How well do first-principles methods describe pyrophanite (MnTiO3) (R-3)?

Bulk modulus
- calculated, DFT-HSE06: 178 GPa
- calculated, SevenNet-0 (machine-learned potential): 147.6 GPa
- calculated, DFT-r2SCAN: 178 GPa
- calculated, DFT-PBE: 158.7 GPa
- calculated, r²SCAN+U+rVV10: 181 GPa
- calculated, r²SCAN+U: 176 GPa
- expt.: 170 GPa

Lattice constant a
- calculated, DFT-PBEsol: 5.078 Å
- calculated, rVV10: 5.155 Å
- calculated, rev-vdW-DF2: 5.109 Å
- calculated, r²SCANh: 5.114 Å
- calculated, r²SCAN0: 5.107 Å
- calculated, DFT-PBE: 5.142 Å
- calculated, DFT-r2SCAN: 5.117 Å
- calculated, HSEsol: 5.082 Å
- calculated, vdW-DF3-opt2: 5.101 Å
- calculated, MS2: 5.11 Å
- calculated, B3LYP: 5.157 Å
- calculated, DFT (LDA): 5.008 Å
- calculated, PBE0: 5.121 Å
- calculated, DFT-HSE06: 5.121 Å
- expt.: 5.155 Å (pyrophanite, ilmenite type, 298 K, X-ray diffraction)

Volume
- calculated, revPBE: 11.19 Å³/atom
- calculated, r²SCANh: 10.75 Å³/atom
- calculated, SCAN: 10.67 Å³/atom
- calculated, DFT-PBE: 10.94 Å³/atom
- calculated, vdW-DF-cx: 10.57 Å³/atom
- calculated, DFT-r2SCAN: 10.74 Å³/atom
- calculated, DFT-PBEsol: 10.49 Å³/atom
- calculated, vdW-DF2: 11.45 Å³/atom
- calculated, AM05: 10.5 Å³/atom
- calculated, DFT-HSE06: 10.82 Å³/atom
- calculated, PBE0: 10.82 Å³/atom
- calculated, vdW-DF3-opt2: 10.63 Å³/atom
- calculated, DFT (LDA): 10.05 Å³/atom
- calculated, PET-OMat-S (machine-learned potential): 11.28 Å³/atom
- expt.: 10.89 Å³/atom (diffraction)
- expt.: 10.89 Å³/atom (diffraction)